Calculated properties

formula & space group & system & theory & remark & result & lab value \\
\hline
Hg2Be3Se3Te2 & Cm & uniaxially strained by +2% along [010] & r2SCAN & - & volume 23.9 Å³/atom & - \\
ZnGaAlSe2TeS & P1 & - & GW (G0W0 from r2SCAN) & - & calculated band gap 2.78 eV & - \\
InGaAsSb & P4/mmm & - & LDA & - & energy of formation 0.01 eV/atom & - \\
Rh5Pt & Cmmm & - & HSE06 & - & bulk modulus 290 GPa & - \\
CaPd2SiP & I4mm & - & PET-OMat-S (machine-learned potential) & - & volume 17.3 Å³/atom & - \\
C2H12Ga2N2 & P2_1/c & at p = 0.5 GPa & HSE06+D3 & - & longest distance from N to its first shell of neighbours 1.019 Å; change in volume -4.572 % & - \\
lithium arsenate & P-43n & biaxially strained by -1.5% in the (001) plane & HSE06 & - & onset of strong absorption (10 per μm) 6.939 eV; reflectance at 589 nm 6.025 %; refractive index at 589 nm 1.651; extinction coefficient at 589 nm 0.000; refractive index at 193 nm 1.926; extinction coefficient at 193 nm 0.001 & - \\
ScCl3 & - & sheet & r2SCAN+rVV10 & - & calculated smallest direct gap 4.385 eV & - \\
MgCu2SiSSe3 & Cm & biaxially strained by +0.8% in the (001) plane & r2SCAN & - & mean electron mass 0.19 m_e & - \\
In6AlP5Sb2 & R3m & - & MACE-MPA-0+D3(BJ) (machine-learned potential) & - & bulk modulus 62 GPa & - \\
Mg2ZrMnN4 & P2/m & - & PBEsol+SOC & - & largest spin moment on one atom 2.709 μB; largest orbital moment on one atom, in size 0.016 μB & - \\
Ta2Mo3 & I4/mmm & - & mBEEF & - & volume 16.0 Å³/atom & - \\
1T-TaTe2 & P-3m1 & - & rev-vdW-DF2 & - & elastic constant C13 18.33 GPa; elastic constant C33 41.40 GPa; elastic constant C44 18.58 GPa; Poisson's ratio (Hill average) 0.220 & - \\
Ni4AgSe8 & F-43m & uniaxially strained by +1.6% along [111] & r2SCAN+rVV10 & - & calculated band gap 0.00 eV & - \\
TaMoCo3Al3 & Pmm2 & - & PBEsol & - & net moment 0.19 μB/atom & - \\
Ca4Ag4Bi3Sb & I4mm & - & PET-OMAD-S (machine-learned potential) & - & shear modulus (Hill average) 20.65 GPa; Young's modulus (Hill average) 53.71 GPa; elastic constant C11 69.32 GPa; elastic constant C12 26.52 GPa; elastic constant C13 34.56 GPa; elastic constant C33 75.96 GPa & - \\
In2Li2SrP2 & R-3m & - & MACE-MPA-0 (machine-learned potential) & - & elastic constant C11 61.81 GPa; elastic constant C12 29.41 GPa; elastic constant C13 13.03 GPa; elastic constant C33 47.18 GPa; elastic constant C44 -2.21 GPa & - \\
Hg2Ge2PAs3 & P1 & - & SevenNet-l3i5 (machine-learned potential) & - & volume 25.8 Å³/atom & - \\
Nb6FePd & Pm-3 & - & HSE06 & - & energy of formation 0.05 eV/atom & - \\
Fe3Mn2Pt4Au3 & P2/m & - & HSE06 & - & density of states within about 0.4 eV of the Fermi level 0.243 states/eV per atom; spin polarisation near the Fermi level -25.94 %; largest spin moment on one atom 4.291 μB & - \\
BaSrHf2O6 & R3m & - & r2SCAN & doubtful & hole mass (harmonic mean over directions) 1.247 m_e & - \\
Ir3CuAl4 & I4/mmm & ordered, space group I4/mmm, 42% unlike pairs & vdW-DF-C09 & doubtful: it includes the strain energy of another functional's geometry & energy relative to the P4/mmm order 4.935 meV/atom & - \\
UAs & Fm-3m & - & MACE-MPA-0 (machine-learned potential) & - & shear modulus (Hill average) 40.36 GPa; Young's modulus (Hill average) 105.3 GPa; energy relative to the Pm-3m structure -136.5 meV/atom; Poisson's ratio (Hill average) 0.305 & - \\
Ti4C3Pb & R-3m & - & PET-OMAD-S (machine-learned potential) & - & energy of formation -0.81 eV/atom & - \\
Pd9CuSn2 & P4/mmm & uniaxially strained by +2% along [110] & PET-OMat-S (machine-learned potential) & - & volume 15.9 Å³/atom & - \\
niobium monosulfide & Fm-3m & - & RPA@r2SCAN & - & energy of formation -0.70 eV/atom & - \\
4H-SnS2 & P63mc & at 8 GPa & MACE-MPA-0+D3(BJ) (machine-learned potential) & - & volume 19.5 Å³/atom & - \\
AgZnIn2 & R-3m & +2.4% biaxial strain in the (0001) plane & HSE06 & - & volume 21.7 Å³/atom & - \\
MnFe3S4 & P-42m & on the lattice of MnFe3Se4 & HSE06 & - & net moment 0.12 μB/atom & - \\
CdSnSeTe & - & free-standing 2D crystal, biaxially strained in plane by -1% & r2SCAN & - & mean distance to the nearest neighbour 2.761 Å; height between the outermost atoms 5.169 Å; shortest distance from Te to its first shell of neighbours 2.707 Å; longest distance from Te to its first shell of neighbours 2.707 Å & - \\
HfSiO4 & I41/amd & -0.5% biaxial strain in the (001) plane & r2SCAN & - & volume 10.6 Å³/atom & unstrained HfSiO4 (I41/amd): volume 10.73 Å³/atom (diffraction) \\
Sc2Au2Cd3 & C2/m & - & PET-MAD-S 1.6 (machine-learned potential) & - & shear modulus (Hill average) 15.22 GPa; Young's modulus (Hill average) 42.76 GPa; Poisson's ratio (Hill average) 0.404; longitudinal speed of sound in a polycrystal 3.166 km/s; transverse speed of sound in a polycrystal 1.268 km/s; elastic Debye temperature 156.1 K & - \\